{"formula": "TaNbS5", "sg": "I4mm", "xc": "PBEsol", "average DOS within approximately ±0.2 eV of the Fermi level [states/eV per atom]": 0.437}
{"formula": "L10 iron palladium", "xc": "AM05+SOC", "average DOS within approximately ±0.2 eV of the Fermi level [states/eV per atom]": 0.744, "mean Fermi velocity ⟨v_F⟩ [10⁵ m/s]": 4.253, "largest single-site spin moment (m_max) [μB]": 3.012, "expt.": "ordered moment 3.01 μB (for Fe, extrapolated from room temperature to 0 K, by neutron diffraction)"}
{"formula": "PtCoB₂", "sg": "Pmn2₁, orthorhombic", "xc": "PBEsol", "average DOS within approximately ±0.2 eV of the Fermi level [states/eV per atom]": 0.402}
{"formula": "TaV₄N₅", "sg": "R3̄m, rhombohedral", "case": "under 8 GPa", "xc": "LDA", "average DOS within approximately ±0.2 eV of the Fermi level [states/eV per atom]": 0.709}
{"formula": "Ca₂CoAg", "sg": "P4/mmm, tetragonal", "case": "+2% (001) biaxial strain", "xc": "PBEsol", "average DOS within approximately ±0.2 eV of the Fermi level [states/eV per atom]": 1.009, "mean Fermi velocity ⟨v_F⟩ [10⁵ m/s]": 2.593, "spin polarization around the Fermi energy [%]": -63.26, "largest single-site spin moment (m_max) [μB]": 1.017, "total energy per atom referenced to zero strain [meV/atom]": 1.905, "mean in-plane normal stress in the tension-positive convention [GPa]": 0.921}
{"formula": "PtAu₂CoSi₄", "sg": "Pm, monoclinic", "xc": "PBE", "average DOS within approximately ±0.2 eV of the Fermi level [states/eV per atom]": 0.364}
{"formula": "Pt3Zn3Ga2", "sg": "Pm", "xc": "PBE", "average DOS within approximately ±0.2 eV of the Fermi level [states/eV per atom]": 0.325}
{"formula": "In (indium)", "sg": "Im3̄m, cubic", "xc": "BLYP", "average DOS within approximately ±0.2 eV of the Fermi level [states/eV per atom]": 0.531, "mean Fermi velocity ⟨v_F⟩ [10⁵ m/s]": 12.11}
{"formula": "MnFeNi", "sg": "P3m1, trigonal", "case": "-2.25% uniaxial strain parallel to [0001]", "xc": "r2SCAN", "average DOS within approximately ±0.2 eV of the Fermi level [states/eV per atom]": 1.177, "mean Fermi velocity ⟨v_F⟩ [10⁵ m/s]": 2.964}
{"formula": "FeCoB₂", "sg": "Amm2, orthorhombic", "case": "+2% uniaxial strain parallel to [100]", "xc": "PBE", "average DOS within approximately ±0.2 eV of the Fermi level [states/eV per atom]": 0.650, "mean Fermi velocity ⟨v_F⟩ [10⁵ m/s]": 1.929, "spin polarization around the Fermi energy [%]": -23.98, "largest single-site spin moment (m_max) [μB]": 0.886, "total energy per atom referenced to zero strain [meV/atom]": 2.402, "σ_uniaxial (tensile > 0) [GPa]": 4.618}
{"formula": "epsilon-tantalum nitride", "sg": "P6̄2m, hexagonal", "xc": "TPSS", "average DOS within approximately ±0.2 eV of the Fermi level [states/eV per atom]": 0.093}
{"formula": "Pt6GeSi2", "sg": "P31m", "case": "+2.25% biaxial strain in the (0001) plane", "xc": "AM05", "remark": "doubtful: the cell's symmetry or starting geometry may have kept it from a lower structure", "average DOS within approximately ±0.2 eV of the Fermi level [states/eV per atom]": 0.184}